{"formula": "ordered Sn0.1Ge0.9", "sg": "Imm2", "xc": "PET-OMAD-S (machine-learned potential)", "bulk modulus B [GPa]": 59}
{"formula": "MgZn4O5", "sg": "Cm", "case": "-3.6% biaxial strain in the (100) plane", "xc": "MACE-MPA-0 (machine-learned potential)", "E_strained − E_unstrained [meV atom⁻¹]": 18.84, "average in-plane normal stress (+ tensile, − compressive) [GPa]": -6.620}
{"formula": "ScAl3O6", "sg": "Pm", "xc": "PBE", "D_calc [g cm⁻³]": 3.432, "average nearest-neighbour interatomic distance [Å]": 1.844, "length of lattice vector a [Å]": 5.568, "lattice parameter b [Å]": 3.004, "unit-cell edge length c [Å]": 6.607, "angle between the a and c axes of the conventional cell [degrees]": 103.7}
{"formula": "cuprite (Cu2O)", "case": "uniaxial [001] strain of +1.5%, laterally clamped", "xc": "LDA+U", "remark": "without LO-TO splitting", "highest Γ-point phonon frequency [cm^-1]": 672, "lab value": "unstrained Cu2O (cuprite, Pn-3m): highest zone-centre phonon 605 cm⁻¹ (single crystal, infrared reflectance with Kramers-Kronig transformation)"}